Computed values

When ZnSe (F-43m) is measured, a = 5.67 Å (298 K) and the density is 5.262 g/cm³ (cubic, single crystal, 298 K). With PBE, we obtain for zinc-blende ZnSe [F-43m] a lattice parameter a of 5.737 Å, a ρ of 5.079 g/cm³, a mean nearest-neighbor separation of 2.484 Å, a shortest center-to-vertex distance in the Zn coordination polyhedron of 2.484 Å and a longest Zn bond length in the first coordination shell of 2.484 Å.
With r2SCAN, we obtain for an atomically thin sheet of TiSeTe (in the HfSeTe lattice) (remark: doubtful: the gap is so narrow that the bands may be crossed or inverted) a computed band gap of 0.1 eV.
With LDA, we obtain for an atomically thin sheet of Pb$_{2}$SeTe a computed direct gap E$_{g}$,dir of 0.858 eV.
Calculations on PbSi$_{3}$C$_{2}$Ge$_{2}$ [P3m1] with PBE yield a ρ of 5.693 g/cm³, a mean nearest-neighbor separation of 2.170 Å, a lattice parameter a of 3.198 Å, a c-axis length of 15.17 Å and an average distance from the Pb site to the atoms in its nearest-neighbour shell of 2.479 Å.
Measurements on Ba2YNbO6 (Fm-3m) find a volume of 14.99 Å³/atom (diffraction). Calculations on Ba2YNbO6 [Fm-3m] with PET-OMAD-S (machine-learned potential) yield an average volume per atom of 15 A^3/atom.
With PBEsol, we obtain for AlInSb$_{2}$ [Cm] (uniaxial strain ε = -1% along [001]) a lattice parameter a of 16.68 Å, a unit-cell edge length b of 4.483 Å, a c-axis length of 10.56 Å, a ρ of 5.047 g/cm³, a mean nearest-neighbor separation of 2.702 Å and a shortest center-to-vertex distance in the Sb coordination polyhedron of 2.646 Å.
With MACE-MPA-0 (machine-learned potential), we obtain for Co$_{7}$Mo$_{3}$Ti$_{3}$ [R3m] ((11$\bar{2}$0)-plane biaxial strain: +0.75%) an average volume per atom of 13 A^3/atom.
Calculations on GeTi$_{3}$O$_{8}$ [Pmmm] with r2SCAN yield an electron effective mass of 0.68 m_e.